Computed values

Task: estimate the r2SCAN result for Zn2MnBa2As2O2 in No. 139.
Answer: lattice constant a 4.222 Å, density 6.138 g/cm³ and mean distance to the nearest neighbour 2.458 Å
Experiment gives it a = 4.243, c = 19.509 Å (295 K, powder neutron diffraction).

Q: What does PET-OMAD-S (machine-learned potential) give for Pt10RhIr in No. 139 (+1.5% biaxial strain parallel to (001))?
A: The energy relative to the unstrained cell is 4.856 meV/atom and the mean in-plane stress, positive in tension is 3.344 GPa.

Task: estimate the PBEsol result for ZnY2Sc in P4/mmm.
Answer: resistivity at 300 K 75.8 μΩ cm

Q: What does PBEsol give for GaAlPdBa in No. 160?
A: The volume is 24.6 Å³ per atom.

Task: estimate the BEEF-vdW result for Sc4Ir2Pt in R-3m.
Answer: calculated band gap 0.00 eV

Q: What does PBEsol give for Zn3MgNa2K2P4 in No. 42 (remark: without LO-TO splitting)?
A: The top optical phonon is 338 cm⁻¹.

Q: What does MACE-MPA-0 (machine-learned potential) give for Rh5Mg in No. 189?
A: The volume is 14.3 Å³ per atom.

Q: What does SevenNet-0 (machine-learned potential) give for Ga3InO6 in No. 8?
A: The volume is 11.9 Å³ per atom.

Task: estimate the HSE06+D3(BJ) result for NbOClBr2 in C2 (-0.8% uniaxial strain along [100]) (remark: without LO-TO splitting).
Answer: top optical phonon 699 cm⁻¹

Q: What does HSE06 give for Cd3MgS4 in No. 215 ((001) biaxial strain, ε_∥ = -2.4%, ε_⊥ = 0) (remark: without LO-TO splitting)?
A: The top optical phonon is 361 cm⁻¹.

Task: estimate the PBEsol result for Ca4Li2Na2SbAsP2 in No. 6.
Answer: mean electronic relative permittivity 6.592 and long-wavelength refractive index (mean over directions) 2.568

Q: What does GW (G0W0 from HSE06) give for Cs2POF5 in No. 107?
A: The calculated band gap is 8.22 eV.